Q: What does HSE06@PBE give for a SnO2(110) slab [I-42d, No. 122] (film thickness 10.3 Å)?
A: The computed min. direct gap is 3.150 eV.
Experimentally, bulk SnO2 (P42/mnm) has a band gap of 3.6 eV (300 K, optical).

Q: What does RPBE give for an atomically thin sheet of GeSb2Te4 [R3m, No. 160] (2-layer) (remark: doubtful: the gap is so narrow that the bands may be crossed or inverted)?
A: The computed min. direct gap is 0.057 eV.

Q: What does DFT-PBEsol give for HfTiGe2O8 [P-1, No. 2]?
A: The V/N is 10.4 Å3/atom.

Task: estimate the DFT-PBEsol result for an In5P3AsSb(11-20) slab [R3m, No. 160] (film thickness 8.7 Å).
Answer: VBM depth below vacuum 4.95 eV